{"compound": "tin cadmium zinc telluride SnCd₂Zn₂Te₅", "space_group": "R3m, No. 160", "method": "DFT (PBEsol)", "formation energy [eV/atom]": -0.3}
{"compound": "Ag₂B₂Te₂SSe", "space_group": "C2, No. 5", "method": "M08-SO", "computed band gap [eV]": 3.6}
{"compound": "CsRb₂NbSe₃Te", "space_group": "Cm, No. 8", "method": "vdW-DF3-opt2", "electron effective mass [m_e]": 1.18}
{"compound": "zinc-blende indium nitride", "method": "GFN1-xTB (tight binding)", "remark": "without LO-TO splitting", "highest zone-center phonon [cm-1]": 425, "observed": "InN (F-43m): highest zone-centre phonon = 457 cm⁻¹ (film, Raman scattering)"}
{"compound": "Ba-Mg-Ag compound BaMgAg", "space_group": "P4/nmm, No. 129", "method": "DFT (PBEsol)", "shear modulus (Hill average) [GPa]": 6.77, "Young's modulus (Hill average) [GPa]": 18.61, "elastic constant C11 [GPa]": 34.02, "elastic constant C12 [GPa]": 23.00, "elastic constant C13 [GPa]": 22.64, "elastic constant C33 [GPa]": 24.77}
{"compound": "barium hafnium sulfide Ba₂HfS₄", "space_group": "I4/mmm, No. 139", "method": "DFT (r2SCAN)", "volume [Å³/atom]": 28}
{"compound": "AgGeP", "space_group": "R3m, No. 160", "system": "constrained to the AgSiP lattice", "method": "DFT (r2SCAN)", "lowest optical phonon at the zone centre (negative if imaginary) [cm⁻¹]": 62.61}
{"compound": "lithium aluminum tin sulfide LiAlSnS₄", "space_group": "I4̄, No. 82", "method": "DFT (PBEsol)", "formation energy [eV/atom]": -0.9}
{"compound": "potassium indium oxide KInO₂", "space_group": "P6₃/mmc, No. 194", "system": "(112̄0)-plane biaxial strain: +1%", "method": "DSH", "computed band gap [eV]": 5.1}
{"compound": "lithium palladium hydride LiPd₂H", "space_group": "Fd3̄m, No. 227", "method": "DFT (PBEsol)", "lowest optical phonon at the zone centre (negative if imaginary) [cm⁻¹]": -38.56}
{"compound": "CsAuSe", "space_group": "Cmcm", "method": "hybrid DFT (HSE06)", "volume [Å³/atom]": 38, "observed": "volume = 35.34 Å³/atom (diffraction)"}
{"compound": "CdHgZn4Se6", "space_group": "P3m1", "method": "DSH+SOC", "computed smallest direct gap [eV]": 1.419}